Calculated properties

Experimentally, Ba2LaNbO6 (C2/m) has a volume of 15.61 Å³/atom (300 K, diffraction). We ran PBE+D3(BJ) on monoclinic Ba2LaNbO6 (C2/m, monoclinic) and found that its volume per atom is 16.1 A^3/atom.
Measurements on InN (P63mc) find a C12 of 104 GPa (298 K). Measurements on InN (P63mc) find a C11 of 225 GPa (film, grazing-incidence inelastic x-ray scattering), a C13 of 108 GPa (film, grazing-incidence inelastic x-ray scattering) and a C33 of 265 GPa (film, grazing-incidence inelastic x-ray scattering). We ran GFN1-xTB (tight binding) on wurtzite InN (P6_3mc, hexagonal) and found that its polycrystalline shear modulus in the Voigt-Reuss-Hill approximation is 28.55 GPa, its Hill-averaged Young's modulus is 76.20 GPa, its elastic modulus C11 is 118.8 GPa, its elastic modulus C12 is 56.96 GPa, its elastic modulus C13 is 52.32 GPa and its elastic modulus C33 is 130.8 GPa.
We ran PET-OMat-S (machine-learned potential) on TiPtSi2 (Pmmm) (-1.2% uniaxial strain along [010]) and found that its volume per atom is 14.3 A^3/atom.
When monoclinic ordered Hf0.25Ti0.75O2 (P2/m, monoclinic) (-1% (001) biaxial strain) is calculated with DFT (PBE) (remark: doubtful), the average electron effective mass is 0.89 m0.
We ran DFT (PBE) on WMoO6 (P4/n) (-2.25% uniaxial strain along [100], other dimensions held) and found that its average nearest-neighbor distance ⟨dNN⟩ is 1.818 Å, its minimum distance from W to its nearest neighbors is 1.748 Å and its maximum first-shell bond length around tungsten is 1.918 Å.
When MnHgSSe (R3m) is calculated with PW91 (remark: not the ground state), the volume per atom is 25.8 A^3/atom.
We ran DFT (PBE) on monoclinic Ta3TiC4 (C2/m, monoclinic) and found that its theoretical density is 12.06 g/cm3, its average nearest-neighbor distance ⟨dNN⟩ is 2.206 Å, its cell parameter a is 10.43 Å, its b lattice parameter is 3.146 Å, its c-axis length is 5.444 Å and its conventional-cell β is 100.0 °.
We ran vdW-DF-C09 on orthorhombic FeCoB2 (Pmc2_1, orthorhombic) ((001) plane strained biaxially by -3.6%, remaining dimensions unchanged) and found that its DOS within ~0.2 eV of EF is 0.557 states/eV per atom, its spin polarisation near the Fermi level is -53.59 % and its maximum spin magnetic moment on a single atom is 0.914 μB.
When tetragonal CrReS6 (P4/m, tetragonal) (P = 5 GPa) is calculated with DFT (PBEsol), the DOS within ~0.2 eV of EF is 0.430 states/eV per atom.
As measured, CuAlS2 (I-42d) has a volume of 18.57 Å³/atom (diffraction). When rhombohedral CuAlS2 (R-3m, rhombohedral) is calculated with DFT (PBEsol), the volume per atom is 18.2 A^3/atom.
We ran DFT (PBE) on tetragonal LiBeP (P4/nmm, tetragonal) (at the lattice parameters of LiBeAs) and found that its polycrystalline shear modulus in the Voigt-Reuss-Hill approximation is 28.77 GPa, its Hill-averaged Young's modulus is 69.47 GPa, its elastic modulus C11 is 122.0 GPa, its elastic modulus C12 is 0.83 GPa and its elastic modulus C13 is 11.98 GPa.
We ran MACE-MPA-0 (machine-learned potential) on tetragonal FeIr6Pd (P4/mmm, tetragonal) and found that its softest optical mode frequency at q = 0 (negative if unstable) is 92.76 1/cm.
In experiments on ZrO2 (P21/c), the volume is 11.73 Å³/atom (298 K, diffraction). We ran DFT (PBE) on monoclinic ZrO2 (P2_1/c, monoclinic) and found that its volume per atom is 12.0 A^3/atom.
Measurements on NiPt (disordered, Fm-3m) find a saturation moment per atom of 0.25 μB (disordered, vibrating sample magnetometer). We ran DFT (PBEsol) on NiPt (P-6m2) and found that its net magnetization is 0.51 μB/atom.
When rhombohedral ordered Sc0.8Ga0.2N (R-3m, rhombohedral) (at the lattice parameters of Sc4InN5) is calculated with DFT (PBEsol), the softest optical mode frequency at q = 0 (negative if unstable) is 75.26 1/cm.
When rhombohedral Ta2WCo9 (R3m, rhombohedral) (uniaxial [0001] strain of -0.75%) is calculated with MACE-MPA-0 (machine-learned potential), the volume per atom is 11.9 A^3/atom.